With DFT-LDA, we obtain for Sb₂S₃ (antimony trisulfide) (space group R-3m, No. 166) (biaxially strained by +0.75% in the (0001) plane) a volume of 23.1 Å³/atom. As measured, unstrained Sb2S3 (Pnma) has a volume of 24.25 Å³/atom (173 K, diffraction). Calculations on ScAlAs2 (space group Pnma) with MACE-MPA-0 (machine-learned potential) yield a volume of 20.2 Å³/atom. With DFT-LDA, we obtain for Pb₂SeTe (space group R-3m, No. 166) a volume of 30.4 Å³/atom. Calculations on BaPbZr₂O₆ (space group P4/mmm, No. 123) with GGA-PBEsol yield a volume of 14.5 Å³/atom. With GGA-PBEsol, we obtain for Mn₃SnC (space group Pm-3m, No. 221) (biaxially strained by -1.2% in the (111) plane) a volume of 11.2 Å³/atom. With GGA-PBEsol, we obtain for Ba₂ZrTiO₆ (space group P4mm, No. 99) (biaxially strained by -1.5% in the (001) plane) a volume of 13.5 Å³/atom. With GGA-PBE, we obtain for BeH₂ (beryllium hydride) (space group P3₁21, No. 152) a volume of 7.8 Å³/atom. Experimentally, BeH2 (Ibam) has a volume of 8.09 Å³/atom (diffraction). Calculations on In₂AlGaS₆ (space group Cm, No. 8) with MACE-MPA-0+D3(BJ) (machine-learned potential) yield a volume of 20.7 Å³/atom. With DFT-LDA, we obtain for In3Sb2As (space group C222) a volume of 31.9 Å³/atom. With PET-MAD-S 1.6 (machine-learned potential), we obtain for α-Al2O3 (space group R-3c) (at 10 GPa) a volume of 8.2 Å³/atom. Measurements on Al2O3 (R-3c) at ambient pressure find a volume of 8.48 Å³/atom (diffraction). Calculations on chalcopyrite silver gallium sulfide (space group I-42d, No. 122) with GGA-PBE yield a volume of 22.4 Å³/atom. Measurements on AgGaS2 (I-42d) find a volume of 21.30 Å³/atom (diffraction). With PET-MAD-S 1.6 (machine-learned potential), we obtain for VSiC₂ (space group R3m, No. 160) a volume of 10.9 Å³/atom. With GGA-PBEsol, we obtain for Ga₃SbAs₂ (space group P3m1, No. 156) a volume of 24.6 Å³/atom. With PET-OMat-S (machine-learned potential), we obtain for HfTiSi₄ (space group Amm2, No. 38) (-1.2% axial strain in the [100] direction) a volume of 15.3 Å³/atom. With DFT-LDA, we obtain for MoNi (space group R-3m, No. 166) a volume of 12.7 Å³/atom. Calculations on TiNbAl₆ (space group C2/m, No. 12) with r²SCAN yield a volume of 15.7 Å³/atom.